K2NdTmS4 in P2/m; r2SCAN+rVV10; electron density of states mass 1.0 m_e; effective density of conduction states at 300 K 2.7e+19 per cm³; distance to the next conduction band 0.05 eV; hole mass 0.87 m_e; hole density of states mass 1.6 m_e; effective density of valence states at 300 K 5e+19 per cm³
PtZnTeO₆ in P4₂nm, no. 102; r²SCAN; shear modulus 82.8 GPa; Young's modulus 219 GPa; Poisson ratio 0.32; density 8.13 g/cm³; hydrostatic bulk modulus 206 GPa; universal anisotropy index 3.5
CrSnSe4 in C2/m; r2SCAN+rVV10; elastic constant (C11) 43.5 GPa; elastic constant (C12) 29.5 GPa; elastic constant (C13) 21.9 GPa; elastic constant (C22) 81.7 GPa; elastic constant (C23) 35.2 GPa; elastic constant (C33) 105 GPa
Ge₄Se₃S in P-1, no. 2; r2SCAN+SOC; r2SCAN gap with the coupling 1.12 eV; vs experimental value: GeS0.25Se0.75 (alloy, Pnma): band gap = 1.27 eV (nanostructure, diffuse reflectance)
LaErS3 in Pnma; r²SCAN; formation energy -2.5 eV per atom
RhBaAs₂ in Cmcm, no. 63; r²SCAN; states at the Fermi level 0.45 per eV per atom
Zn₃Co₂Y₄ in P2/m, no. 10; r²SCAN; volume 21 Å³ per atom
Rb₆TeO₆ in R-3, no. 148; r²SCAN; hole mass (in the ab plane) 8.3 m_e; hole mass (along c) 15 m_e